First-principles data

Compound & Symmetry & System & Method & Remark & Result & experiment \\
\hline
CeCuOTe & P4/nmm & - & DFT-PBEsol & - & lattice constant a 4.033 Å; lattice constant c 9.212 Å; density 7.697 g/cm³; mean distance to the nearest neighbour 2.479 Å; shortest distance between two atoms 2.340 Å & a = 4.15 Å (single crystal, 153 K, single-crystal X-ray diffraction) \\
triclinic SrCuO$_{4}$(001) slab & P-1 & 6.1 Å thick & HISS & doubtful & work function 5.47 eV & - \\